formula  symmetry  system  experiment  functional  result
Mg₅ZnO₆  P2/m  -  -  PET-OMat-S (machine-learned potential)  κl,avg (300 K) 11.80 W m-1 K-1; orientation-averaged phonon thermal conductivity at 300 K for isotopically pure material 12.25 W m-1 K-1
SrMoO4  C2/c  on the lattice of HgMoO4  -  r²SCAN  nearest-neighbor distance averaged over all atoms 1.871 Å; average nearest-neighbor distance at the 2-coordinate Sr site 2.346 Å
Sr₃Al₂As₄  C2/c  at 1 GPa  -  MACE-MPA-0 (machine-learned potential)  mean atomic volume 27 Å³/atom
magnesium pyrovanadate (Mg₂V₂O₇)  C2/m  -  Mg2V2O7 (P-1): volume 12.13 Å³/atom (diffraction)  GGA-PBEsol  mean atomic volume 12 Å³/atom
Sc₃FeO  Pm-3m  -1.5% biaxial strain in the (111) plane  -  r2SCAN+rVV10  magnetic moment 0.2 μB per atom
ScZn2  P-62m  -  -  BEEF-vdW  calculated bandgap energy 0.0 eV
HfTaIn₄  P4/mmm  +1% biaxial strain in the (001) plane  -  HSE  lowest ω_opt(Γ) (< 0 if imaginary) 61.21 cm⁻¹
BeAg2GeS4  I-42m  on the lattice of BeAg2SnS4  -  GGA-PBEsol  lowest ω_opt(Γ) (< 0 if imaginary) 53.24 cm⁻¹
AlPSSe₃  P1  -  -  LDA  electron effective mass 0.70 m_0
CsYZnSe₃  Cmcm  on the lattice of CsYCdSe3  unstrained CsYZnSe3 (orthorhombic, Cmcm): band gap 2.41 eV (single crystal, (010) face)  r2SCAN50  calculated direct gap Eg,dir 5.670 eV
Nb₂RuNiSn₂  I-42d  -  -  r²SCAN  calculated direct gap Eg,dir 0.659 eV
Na₂TlInBr₄  P2/m  -  -  r²SCAN  calculated direct gap Eg,dir 3.082 eV